[PET-OMat-S (machine-learned potential)] La-Ni-Cu-Ga compound LaNiCuGa (space group R3m): E_form = -0.4 eV/atom
[r²SCAN+SOC] Sn3Pb5S2Se4Te2 (space group I4/mmm) (remark: doubtful: it includes the strain energy of another functional's geometry): mixing enthalpy with respect to P4/mmm Sn4SSe2Te and P4/mmm Pb4SSe2Te = 7.372 meV/atom
[GGA-PBEsol] BeAg2SiS4 (space group I-4), Ge substitutional on Si, 1 in 5: substitution energy E_sub = 1.0 eV
[EAM (force field)] Pt-Au compound PtAu (space group P4/mmm) (remark: doubtful: the cell and its end members may not have kept one structure): mixing enthalpy (reference states: Pt and Au, both in space group Fm-3m) = 47.12 meV/atom
[r²SCAN+rVV10] Sc-Zn-Al compound Sc5Zn4Al (space group P4/mmm), (101) slab, 6.5 Å film: electronic density of states near the Fermi level (within about 0.2 eV) = 0.863 states/eV per atom
[GGA-PBEsol] zinc diarsenide (ZnAs2) (space group P2_1/c): calculated maximum gap around the Fermi energy = 0.232 eV, calculated occupied-unoccupied gap = 0.232 eV [experimental value: band gap = 1.05 eV (monoclinic, exciton optical spectroscopy)]
[GGA-PBEsol] Ni3Si2Ge2 (space group Cm): electronic density of states near the Fermi level (within about 0.4 eV) = 0.340 states/eV per atom, mixing enthalpy with respect to R-3m Ni3Si4 and R-3m Ni3Ge4 = 21.59 meV/atom
[r²SCAN] W-Mo-Cr compound WMo2Cr (space group P4/mmm): E_form = 0.1 eV/atom
[SevenNet-l3i5 (machine-learned potential)] Mn3FeAl2B4 (space group Cm): atomic volume = 9 Å³ per atom
[BEEF-vdW] magnesium lanthanum palladium silicide MgLaPdSi2 (space group I-4m2), neutral antisite Mg on the Pd sublattice, 25-atom cell, from the pure elements (remark: doubtful: it includes the strain energy of another functional's geometry): defect formation enthalpy ΔH_f = 1.7 eV
[HSE] copper bismuth oxide CuBiO3, (100) film, about 10 Å thick (on the ordered crystal's own axes), with Sb for the outermost Bi: work function Φ = 6.1 eV
[r²SCAN] strontium ruthenium germanide SrRuGe3 (space group P6_3/mmc), neutral Ge interstitial, 30-atom cell: maximum change in position of a host atom = 1.123 Å
[PET-OMat-S (machine-learned potential)] La-Y-Co-In compound LaY3Co2In2 (space group Cm): E_form = -0.3 eV/atom
[GGA-PBEsol] Sr-Pt-In compound SrPt2In3 (space group Cmcm), (110) slab, 6.7 Å film: work function Φ = 2.4 eV
[GGA-PBEsol] Co-Cu-Sn compound CoCuSn2 (space group P-3m1), (10-10) slab, 10.3 Å film: calculated energy band gap = 0.0 eV
[PET-MAD-S 1.6 (machine-learned potential)] Mo3Ge4Si2 (space group C2/m), neutral Mo vacancy (next to 5 Ge and 5 Si), 27-atom cell, from the pure elements: defect formation enthalpy ΔH_f = 3.4 eV